DFT results

At the r²SCAN level, trigonal Mo3RuFe8 (No. 156) (remark: doubtful) shows a density of states within about 0.4 eV of the Fermi level of 1.081 states/eV per atom, a spin polarisation near the Fermi level of -12.51 % and a largest spin moment on one atom of 2.386 μB.
According to PET-OMat-S (machine-learned potential), orthorhombic Ti3Co3RuAl (No. 20) has a shear modulus (Hill average) of 83.08 GPa, a Young's modulus (Hill average) of 214.5 GPa, a highest zone-centre vibration of the computed cell of 373.5 cm⁻¹, an energy of mixing from Ti3Ru4Al and Ti3Co4Al in the I4/mmm structure of 6.488 meV/atom, a Poisson's ratio (Hill average) of 0.291 and a longitudinal speed of sound in a polycrystal of 6.335 km/s.
At the r²SCAN+D3(BJ) level, P_N (next to 5 Al and 1 Ga) in tetragonal GaAl2N3 (No. 129) (1/24 substitution) shows a calculated widest gap near the Fermi level of 1.843 eV and a calculated gap between filled and empty levels of 1.843 eV. Experiment gives GaAl2N3 (alloy, P63mc) a band gap of 4.87 eV (film, optical transmittance and reflectance).
According to r²SCAN+SOC, a hexagonal Ca2Pd3Sb(10-10) slab (No. 194) (t_film = 4.8 Å) has a calculated band gap of 0.00 eV.
At the BLYP level, an orthorhombic Co3Cu4(010) slab (No. 44) (t_film = 8.9 Å) shows a net moment of 0.70 μB/atom.
According to PBEsol, Sb_In in orthorhombic YInO3 (yttrium indium oxide) (No. 62) (1/8 substitution) has a calculated gap between filled and empty levels of 1.580 eV.
According to r²SCANh, a neutral Co interstitial in BaCoS2O8 (C2/m) (36-atom cell) has a calculated gap between filled and empty levels of 0.310 eV, a net spin moment of the cell of 10 μB and a largest spin moment on one atom of 2.452 μB.
At the r²SCAN+D4 level, a tetragonal InBi3Te4(100) slab (No. 139) (t_film = 16.0 Å) shows a work function of 3.92 eV.
At the PBEsol level, a tetragonal HfTa2Ge2(100) slab (No. 127) (t_film = 10.4 Å) shows a work function of 4.44 eV.
At the r²SCAN level, an orthorhombic MnFe4(010) slab (No. 69) (t_film = 7.8 Å) (remark: doubtful: it includes the strain energy of another functional's geometry) shows a surface energy of 2.39 J/m2.
At the r²SCAN+rVV10 level, W substituting for Ta (site 2 of 2) in HfZrTa2Se8 (Cm) (1 in 4) shows a density of states within about 0.4 eV of the Fermi level of 0.339 states/eV per atom.
According to PBEsol, orthorhombic BaAg2VSe4 (No. 23) has an energy of formation of -0.72 eV/atom.
According to HSE06, S_Se in tetragonal Ga2SiSe (No. 122) (1/16 substitution) has a calculated widest gap near the Fermi level of 1.797 eV and a calculated gap between filled and empty levels of 1.797 eV.
At the PBEsol level, tetragonal In5GeS4 (No. 87) shows a volume of 21.8 Å³/atom.
At the HSE06 level, Cd_Au (next to 7 Al) in trigonal CoAu3Al6 (No. 156) (1/12 substitution) shows a density of states within about 0.4 eV of the Fermi level of 0.184 states/eV per atom.
At the mBEEF level, the (111) surface of NbRh3 (Pm-3m) (4.4 Å film) shows a density of states within about 0.2 eV of the Fermi level of 1.092 states/eV per atom.
At the r²SCAN level, orthorhombic MgZn3Sn2O8 (No. 44) shows a lattice constant a of 6.019 Å, a lattice constant b of 6.229 Å and a lattice constant c of 8.681 Å.
According to r²SCAN, H_i[0] in trigonal Ga6PAs2Sb3 (No. 156) (36-atom cell, chemical potentials of the pure elements) has a defect formation energy of 1.47 eV.
At the rVV10 level, a neutral C interstitial in CuN3C3H4Cl (P-1) (24-atom cell, from the pure elements) shows a defect formation energy of 3.33 eV.
At the HSEsol level, rhombohedral Ca4RhAg3 (No. 166) shows a density of states within about 0.2 eV of the Fermi level of 0.348 states/eV per atom.
At the PBEsol level, orthorhombic AgNO3 (silver nitrate) (No. 18) shows a volume of 12.8 Å³/atom. When AgNO3 (Pbca) is measured, the volume is 12.97 Å³/atom (diffraction).
At the LDA level, a tetragonal Ga2Al3Sb5(100) slab (No. 119) (t_film = 8.7 Å) (remark: doubtful: it includes the strain energy of another functional's geometry) shows a surface energy of 0.68 J/m2.
According to r²SCAN+rVV10, a monoclinic Sc2Ni6Si(110) slab (No. 12) (t_film = 8.6 Å) has a work function of 3.78 eV.
According to HSE12s, a tetragonal GdScGe(100) slab (No. 139) (t_film = 4.2 Å) has a largest spin moment on one atom of 7.319 μB.
At the r²SCAN level, tetragonal CuGaAl (No. 129) shows a lattice constant a of 4.074 Å, a lattice constant c of 5.678 Å, a density of 5.646 g/cm³, a mean distance to the nearest neighbour of 2.480 Å and a shortest distance between two atoms of 2.474 Å.
At the r²SCAN level, Sb_Se (site 3 of 4) in orthorhombic TiMo3Se8 (No. 25) (1/16 substitution) (remark: doubtful: it includes the strain energy of another functional's geometry) shows a substitution energy of 2.07 eV.
At the PBEsol level, the (100) surface of Zn3SSeTe (Imm2) (6.1 Å film) shows an ionization energy of 5.26 eV.
At the PBEsol level, the (100) surface of Ag2GeS3 (Imm2) (3.8 Å film) shows an electron affinity of 3.91 eV.
According to MVS, a tetragonal TiMo2Ga2(100) slab (No. 127) (t_film = 16.7 Å) has a calculated band gap of 0.00 eV.
According to r²SCAN, Co substituting for Pt (next to 3 In and 9 Pt) in Pt5In (P-62m) (20% Co) has a lattice constant a of 4.836 Å, a lattice constant c of 4.569 Å, a mean distance from the doped site to its 12 nearest neighbours of 2.781 Å and a change in volume per atom of -3.493 %.
At the HSE06 level, Cu2ZnI4 (P-42m) shows a calculated widest gap near the Fermi level of 2.755 eV and a calculated gap between filled and empty levels of 2.755 eV. In the lab, Cu2ZnI4 (I-42m) shows a band gap of 3.1 eV (film, optical absorption).
According to r²SCAN, Mn substituting for Cd (site 3 of 5) in Cd5Hg2S6Se (Imm2) (1 in 10) has a lattice constant a of 4.180 Å, a lattice constant b of 4.182 Å, a lattice constant c of 41.27 Å, a mean distance from the doped site to its 4 nearest neighbours of 2.430 Å and a change in volume per atom of -1.056 %.